DFT results

LaMoN3 (Ama2), on the lattice of YMoN3; PBEsol; calculated min. direct gap: 1.216 eV
HgAg2GeSSe3 (Cm), +1% (001) biaxial strain, out-of-plane dimension fixed; r2SCAN+SOC (remark: doubtful: the gap is so narrow that the bands may be crossed or inverted); calculated min. direct gap: 0.117 eV
Ca3Se2Te (P-3m1); HSE06; calculated min. direct gap: 3.249 eV; harmonic average of the effective mass of holes over crystal directions: 0.425 m_0; VRH shear modulus G: 31.19 GPa; Hill-averaged Young's modulus: 76.56 GPa; c11: 86.09 GPa; c12: 24.61 GPa
CaZn5S4Te2 (P3m1); HSE12s; calculated min. direct gap: 1.048 eV
PtS2 (R-3m), (0001) in-plane biaxial strain of -2.4%; vdW-DF-cx; calculated min. direct gap: 0.969 eV
α-cristobalite SiO2 (P4_12_12); evGW0@PBEsol; calculated min. direct gap: 9.020 eV [experiment: SiO2 (P42/mnm): optical gap 8.75 eV (single crystal, 290 K, optical absorption threshold)]
PbFCl-type ZrOS; SOGGA11-X; calculated min. direct gap: 3.413 eV
CuSrTeF (P4/nmm); revTPSS; calculated min. direct gap: 1.599 eV
WYN3 (Ama2); GW (G0W0@HSE06); calculated min. direct gap: 3.052 eV
Cd3Ca2Se4Te (Cm), +1.5% strain applied along the [100] axis; optB88-vdW; calculated min. direct gap: 1.071 eV
Au2CsPSe4 (I222), at 1.5 GPa; mBJ; calculated min. direct gap: 1.639 eV
AlAs (Pa-3), in the unit cell of GaAs; M06-SX; calculated min. direct gap: 1.166 eV [experiment: unstrained AlAs (zincblende, F-43m): smallest direct gap 3.03 eV (300 K, excitonic gap, high impurity content, photoluminescence)]